Co3Ni3Cu2 (space group Pmm2), -1% biaxial strain in the (100) plane | GGA-PBEsol | density of electronic states g(E) within roughly 0.2 eV on either side of the Fermi level: 1.086 states/eV per atom | spin polarisation in the vicinity of the Fermi level: -68.43 % | largest local spin magnetic moment μ_spin: 1.626 Bohr magnetons | elastic strain energy: 2.766 meV atom⁻¹ | direction-averaged in-plane stress σ_ip (positive for tension): -4.159 GPa
cubic Y3SiN4Br (space group P-43m) | GGA-PBE | hole effective mass m_h* harmonically averaged over directions: 1.282 m0
hcp Co (space group P63/mmc), +2% equibiaxial strain in (0001) | GGA-PBEsol | cell volume per atom: 10.6 Å^3/atom; vs experiment: unstrained Co (P63/mmc): volume 11.08 Å³/atom (diffraction)
B2 CoFe (space group Pm-3m) | RPBE | K_0: 171 GPa; vs experiment: bulk modulus 188 GPa (300 K)
trigonal InGaS2 (space group P-3m1), in the unit cell of InGaSe2 | LDA | calculated E_g^dir: 0.410 eV
hexagonal WMoSe4 (space group P-6m2), +0.5% equibiaxial strain in (0001) | r²SCAN | CBM effective mass: 0.52 m0
Cr2As (space group P4/nmm), -1% biaxial strain in the (001) plane | GGA-PBE | density of electronic states g(E) within roughly 0.4 eV on either side of the Fermi level: 0.869 states/eV per atom | largest local spin magnetic moment μ_spin: 1.235 Bohr magnetons; vs experiment: unstrained Cr2As (P4/nmm): ordered moment 1.2 μB (for Cr, 77 K, Cr II site)
CsCl-type CsAu (space group Pm-3m), at p = 4 GPa | B3LYP | calculated band-gap energy: 1.53 eV; vs experiment: CsAu (Pm-3m) at ambient pressure: optical gap 2.6 eV (optical absorption)
monoclinic Ta2WS6 (space group Cm), +1% equibiaxial strain in (001) | PBE+D3(BJ) | lattice parameter a: 5.696 Å | b-axis lattice constant: 9.867 Å | lattice parameter c: 6.210 Å | calculated density: 7.377 g/cm³ | mean nearest-neighbour (NN) spacing: 2.434 Å | min. S–1NN distance: 2.424 Å
tetragonal Sr2RuO2S2 (space group I4/mmm), -1.5% equibiaxial strain in (110) | CHGNet 0.3.0 (machine-learned potential) | cell volume per atom: 17.7 Å^3/atom
monoclinic RuPdGeSi (space group P21) | r²SCAN | lattice parameter a: 4.793 Å | b-axis lattice constant: 4.764 Å | lattice parameter c: 4.896 Å | calculated density: 9.158 g/cm³ | mean nearest-neighbour (NN) spacing: 2.464 Å | β (conventional cell): 91.20 deg
orthorhombic SrBiCuS3 (space group Cmcm) | GGA-PBE | lattice parameter a: 4.006 Å | b-axis lattice constant: 13.07 Å | lattice parameter c: 10.55 Å | calculated density: 5.488 g/cm³ | mean nearest-neighbour (NN) spacing: 2.570 Å